DFT results

compound; symmetry; system; method; remark; result; observed
trigonal ZrSi3C2Ge2; P3m1; at a pressure of 15 GPa; DFT-r2SCAN; -; calculated energy band gap 0.00 eV; -
theta-Al2O3; -; +3.38% shear, axes [001] and [010]; rigid-ion Morse (force field); without LO-TO splitting; maximum zone-center phonon frequency (no LO-TO splitting) 934 cm^-1; unstrained Al2O3 (corundum, R-3c): highest zone-centre phonon = 751 cm⁻¹ (ceramic, Raman backscattering)
monoclinic SrAl6ZrO12; C2; biaxially strained by -2% in the (100) plane; DFT-PBE; -; "orientationally averaged effective hole mass (harmonic average) 2.330 m0; strain energy 6.220 meV atom⁻¹; half-trace of the in-plane stress tensor (compression negative) -3.914 GPa"; -
rhombohedral LaGaAl2O6; R3; -; MACE-MPA-0+D3(BJ) (machine-learned potential); -; "elastic modulus C44 67.40 GPa; Poisson's ratio from the Hill-averaged bulk and shear moduli 0.302; speed of sound (longitudinal, polycrystalline) 7.330 km s⁻¹; transverse sound velocity v_t of the polycrystalline aggregate 3.902 km s⁻¹; θ_D from the mean sound velocity 593.0 K"; -
Zr2CS MAX phase; -; (11-20) biaxial strain, ε_∥ = +2.4%, ε_⊥ = 0; PET-OMAD-S (machine-learned potential); -; "strain energy 19.75 meV atom⁻¹; half-trace of the in-plane stress tensor (compression negative) 8.282 GPa"; -
Pb2GeSiO8; C2/m; -; HSE06@PBE; doubtful: the step to a band edge, which was taken from another method's bands, may not hold here; calculated energy band gap 0.29 eV; -
InBC; P63/mmc; -; DFT-PBE; -; ΔH_f 0.44 eV/atom; -
orthorhombic KLaCrO3; Imm2; -; DFT-PBEsol; not the ground state; volume per atom 14.4 Å3/atom; -
Nd2Ni5Pb; Cmcm; -; DFT-PBE; -; ΔH_f -0.18 eV/atom; -
rhombohedral ZnGeO3; R3c; with the lattice vectors of ZnSnO3; TPSS; -; effective mass of electrons 0.13 m0; -
IrNiGeSi; Pm; -; DFT (LDA); -; density of electronic states g(E) within roughly 0.2 eV on either side of the Fermi level 0.182 states/eV per atom; -
monoclinic TiPt2NiSi4; Pm; -; MACE-MPA-0 (machine-learned potential); -; bulk modulus 156 GPa; -